CoRh2Pd2 (I4/mmm) was studied in GGA-PBEsol, where its volume equals 13.3 Å³/atom.
Within rVV10, triclinic C18H12N4 (P-1) (external pressure of 0.5 GPa) is found to have a volume of 10.1 Å³/atom. In the lab, C18H12N4 (P-1) at ambient pressure shows a volume of 11.19 Å³/atom (295 K, diffraction).
PbBr4 (C2/c) (at 8 GPa) was studied in rVV10, where its volume equals 26.6 Å³/atom.
corundum-type Mg4Ta2O9 (-1.5% biaxial strain parallel to (0001)) was studied in GGA-PBEsol, where its volume equals 10.5 Å³/atom. As measured, unstrained Mg4Ta2O9 (P-3c1) has a volume of 10.82 Å³/atom (diffraction).
Within rSCAN, scheelite-type KTcO4 (+1.6% biaxial strain parallel to (001)) is found to have a volume of 16.9 Å³/atom. When unstrained KTcO4 (I41/a) is measured, the volume is 16.99 Å³/atom (diffraction).
Within GGA-PBEsol, monoclinic Y2CoIr2Au (C2/m) is found to have a volume of 17.4 Å³/atom.
tetragonal RuRhCo2Al4 (I4/mmm) (-0.75% biaxial strain parallel to (001)) was studied in SevenNet-l3i5 (machine-learned potential), where its volume equals 12.6 Å³/atom.
Within GGA-PBEsol, orthorhombic VW2Si6 (Immm) (ε_[100] = +1.6%, uniaxial) is found to have a volume of 13.2 Å³/atom.
Within rVV10, cubic Xe (Im-3m) is found to have a volume of 55.6 Å³/atom.
Within HSE, orthorhombic Al5P2AsSb2 (Imm2) is found to have a volume of 24.2 Å³/atom.
Within GGA-PBEsol, tetragonal Co2B (I4/mcm) (non-spin-polarized) is found to have a volume of 8.3 Å³/atom. Measurements on Co2B (I4/mcm) find a volume of 8.85 Å³/atom (diffraction).
Within MACE-MPA-0 (machine-learned potential), tetragonal Sr2Ca2Sb2Te (I4/mmm) is found to have a volume of 39.0 Å³/atom.
Li2WF6 (P312) was studied in r²SCAN, where its volume equals 10.8 Å³/atom.
rhombohedral VCoNiSi3 (R3m) (ε_[1-100] = +0.75%, uniaxial) was studied in SevenNet-0 (machine-learned potential), where its volume equals 13.4 Å³/atom.
tetragonal ScRuZn5 (P4/mmm) (+2.4% biaxial strain parallel to (001)) was studied in HSE, where its volume equals 17.4 Å³/atom.
Within HSE, MgZnTe2 (P3m1) is found to have a volume of 31.3 Å³/atom.